| crystal | symmetry | theory | remark | result | lab value |
|---|---|---|---|---|---|
| Sc₃BO₆ | Cmc2₁, orthorhombic | HSE | - | calculated minimum direct energy gap 5.64 eV | - |
| Ca₂H₃Br | P3̄m1, trigonal | HSE | - | calculated minimum direct energy gap 2.84 eV; calculated Eg (with SOC) 2.54 eV | - |
| Al₂TeS₂ | I4₁md, tetragonal | HSE | - | calculated minimum direct energy gap 3.68 eV; calculated Eg (with SOC) 3.46 eV | - |
| Al₂SiTe | C2/m, monoclinic | HSE | - | calculated minimum direct energy gap 1.34 eV; calculated Eg (with SOC) 0.65 eV | - |
| Ge₂N₃H | Cmc2₁, orthorhombic | HSE | - | calculated minimum direct energy gap 4.75 eV | - |
| CsCuHfSe3 | Cmcm | HSE | - | calculated minimum direct energy gap 1.15 eV; calculated Eg (with SOC) 1.10 eV | band gap 1.2 eV (powder, diffuse reflectance) |
| monoclinic hafnium(IV) oxide | P2₁/c, monoclinic | HSE | - | calculated minimum direct energy gap 5.77 eV; calculated Eg (with SOC) 5.69 eV | smallest direct gap 5.61 eV (monoclinic, powder, 300 K, diffuse reflectance), band gap 6.0 eV (monoclinic, approximate) |
| GaScO₃ | R3c, rhombohedral | HSE | - | calculated minimum direct energy gap 5.75 eV; calculated Eg (with SOC) 5.72 eV | - |
| ordered Ge₀.₃₁₂₅Si₀.₆₈₇₅ | P1, triclinic | r2SCANh | - | calculated minimum direct energy gap 1.48 eV; crystallographic density Dx 3.36 g cm⁻³; E_hull (compound itself excluded from the hull) 7 meV atom⁻¹ | - |
| Ga₄Sr₃O₉ | P1̄, triclinic | HSE | - | calculated minimum direct energy gap 4.70 eV | - |
| GaPSe₂S₂ | C2, monoclinic | HSE06+D3 | - | calculated minimum direct energy gap 2.94 eV; calculated Eg (with SOC) 2.51 eV; crystallographic density Dx 3.90 g cm⁻³; E_hull (compound itself excluded from the hull) 2 meV atom⁻¹ | - |
| CdSe₂O₅ | C2/c, monoclinic | HSE | - | calculated minimum direct energy gap 4.69 eV; calculated Eg (with SOC) 4.55 eV | - |
| ordered In₀.₇₅Al₁.₂₅O₃ | Ia3̄d, cubic | HSE06+D3 | - | calculated minimum direct energy gap 4.53 eV; calculated Eg (with SOC) 4.46 eV; crystallographic density Dx 5.52 g cm⁻³; E_hull (compound itself excluded from the hull) 64 meV atom⁻¹ | - |
| In₃Hg₂Ag₃Te₈ | P4̄, tetragonal | HSE | - | calculated minimum direct energy gap 0.65 eV | - |
| Li2CdGeS4 | Pmn21 | HSE | - | calculated minimum direct energy gap 3.51 eV | band gap 3.15 eV |
| olivine-type cadmium orthogermanate | Pnma, orthorhombic | HSE | - | calculated minimum direct energy gap 2.81 eV; calculated Eg (with SOC) 2.81 eV | band gap 3.15 eV (indirect) |
| YTiSbO6 | P312 | HSE | - | calculated minimum direct energy gap 4.78 eV; calculated Eg (with SOC) 4.63 eV | - |
| Rb₄SiS₄ | P4₂/nmc, tetragonal | HSE | - | calculated minimum direct energy gap 3.85 eV; calculated Eg (with SOC) 3.83 eV | - |
| PtS₂ (platinum disulphide) | P3̄m1, trigonal | HSE | - | calculated minimum direct energy gap 2.52 eV; calculated Eg (with SOC) 2.39 eV; crystallographic density Dx 6.11 g cm⁻³; E_hull (compound itself excluded from the hull) -33 meV atom⁻¹ | PtS2 (hexagonal, P-3m1): density 7.85 g/cm³ (298 K); PtS2 (phase not stated): band gap 1.03 eV (indirect) |
| TlPbCuAs2S5 | P-1 | HSE | - | calculated minimum direct energy gap 2.23 eV | - |
| AuNa₂Sb | Cmcm, orthorhombic | r2SCANh | - | calculated minimum direct energy gap 0.94 eV; calculated Eg (with SOC) 0.74 eV; crystallographic density Dx 5.90 g cm⁻³; E_hull (compound itself excluded from the hull) -56 meV atom⁻¹ | - |
| WDySrKO₆ | F4̄3m, cubic | HSE | 4f levels left out | calculated minimum direct energy gap 4.00 eV | - |
| MoO3-II | P21/m | r2SCAN+rVV10 | - | calculated minimum direct energy gap 3.20 eV | MoO3 (orthorhombic alpha-MoO3, Pnma): smallest direct gap 3.2 eV (nanostructure, diffuse reflectance spectroscopy) |
| MgSb₂Te₄ | R3̄m, rhombohedral | r2SCAN+rVV10 | - | calculated minimum direct energy gap 0.61 eV | - |